Calculated properties

DFT (PBE) run on NiO (nickel monoxide), 2D sheet, +0.75% in-plane biaxial strain finished: mean density of states in a window of roughly ±0.2 eV centred on E_F = 0.666 states/eV per atom, spin polarisation near the Fermi level = -40.87 %, largest local magnetic moment (spin contribution) = 0.873 μ_B
DFT (r2SCAN) run on monoclinic ordered PtRuGe0.5Si1.5 (Pm, No. 6), (001) in-plane biaxial strain of +3%, no out-of-plane cell relaxation (remark: doubtful) finished: mean density of states in a window of roughly ±0.2 eV centred on E_F = 0.103 states/eV per atom
DFT (PBE) run on TmN (Fm-3m), +3.6% shear strain between [001] and [110] finished: mean density of states in a window of roughly ±0.2 eV centred on E_F = 3.514 states/eV per atom, mean Fermi velocity ⟨v_F⟩ = 0.723 10⁵ m/s, spin polarisation near the Fermi level = -92.88 %, largest local magnetic moment (spin contribution) = 1.713 μ_B, E_strain = 6.404 meV atom⁻¹, shearing stress = 4.020 GPa
DFT (PBEsol) run on hexagonal TlNbGe2 (P6_3mc, No. 186) finished: mean density of states in a window of roughly ±0.2 eV centred on E_F = 0.480 states/eV per atom
PBE+D3(BJ) run on trigonal VSn2S3Se3 (P3m1, No. 156) finished: mean density of states in a window of roughly ±0.2 eV centred on E_F = 0.247 states/eV per atom, spin polarisation near the Fermi level = 74.22 %, largest local magnetic moment (spin contribution) = 1.236 μ_B
DFT (r2SCAN) run on rock-salt ScBi (Fm-3m) finished: mean density of states in a window of roughly ±0.2 eV centred on E_F = 0.153 states/eV per atom, mean Fermi velocity ⟨v_F⟩ = 6.155 10⁵ m/s
DFT (PBE) run on ScCo3B2 (P6/mmm), -0.75% biaxial strain in the (11-20) plane finished: mean density of states in a window of roughly ±0.2 eV centred on E_F = 0.540 states/eV per atom, E_strain = 1.609 meV atom⁻¹, average in-plane normal stress (+ tensile, − compressive) = -3.424 GPa
rev-vdW-DF2 run on trigonal CuGe2SnO5 (P3m1, No. 156), (0001) plane strained biaxially by +1% finished: mean density of states in a window of roughly ±0.2 eV centred on E_F = 0.260 states/eV per atom, spin polarisation near the Fermi level = -35.01 %, largest local magnetic moment (spin contribution) = 0.139 μ_B, E_strain = 2.082 meV atom⁻¹, average in-plane normal stress (+ tensile, − compressive) = 2.339 GPa
DFT (LDA) run on orthorhombic YReRu2Si2 (Cmmm, No. 65) finished: mean density of states in a window of roughly ±0.2 eV centred on E_F = 0.830 states/eV per atom
DFT (LDA) run on ZrTi2VSi4 (Pmm2), at 4 GPa finished: mean density of states in a window of roughly ±0.2 eV centred on E_F = 0.551 states/eV per atom
DFT (PBEsol) run on Ni (nickel), +1.6% strain along the [001] axis, no transverse cell relaxation finished: mean density of states in a window of roughly ±0.2 eV centred on E_F = 1.679 states/eV per atom, mean Fermi velocity ⟨v_F⟩ = 2.808 10⁵ m/s, spin polarisation near the Fermi level = -79.69 %, largest local magnetic moment (spin contribution) = 0.632 μ_B, E_strain = 2.398 meV atom⁻¹, tension-positive uniaxial stress = 4.846 GPa; vs expt.: unstrained Ni (Fm-3m): ordered moment 0.62 μB (for Ni, neutron scattering)
DFT (PBE) run on beta-tungsten monoboride (Cmcm, No. 63), uniaxially strained by +1.5% along [001] finished: mean density of states in a window of roughly ±0.2 eV centred on E_F = 0.401 states/eV per atom, mean Fermi velocity ⟨v_F⟩ = 6.585 10⁵ m/s, E_strain = 2.747 meV atom⁻¹, tension-positive uniaxial stress = 5.833 GPa
DFT (PBEsol) run on trigonal Zr4Mo2BN (P-3m1, No. 164) finished: mean density of states in a window of roughly ±0.2 eV centred on E_F = 0.870 states/eV per atom
DFT (PBEsol) run on tetragonal YPtZn (I4mm, No. 107), +2.25% shear deformation between [001] and [100] finished: mean density of states in a window of roughly ±0.2 eV centred on E_F = 0.447 states/eV per atom, mean Fermi velocity ⟨v_F⟩ = 5.195 10⁵ m/s, E_strain = 0.904 meV atom⁻¹, shearing stress = 0.689 GPa
LDA (VWN) run on trigonal VTaHfC3 (P3m1, No. 156), at the lattice parameters of VTaNbC3 finished: mean density of states in a window of roughly ±0.2 eV centred on E_F = 0.282 states/eV per atom
DFT (r2SCAN) run on A15 triniobium aluminide, (110) plane strained biaxially by +1% finished: mean density of states in a window of roughly ±0.2 eV centred on E_F = 1.303 states/eV per atom, average in-plane normal stress (+ tensile, − compressive) = 0.858 GPa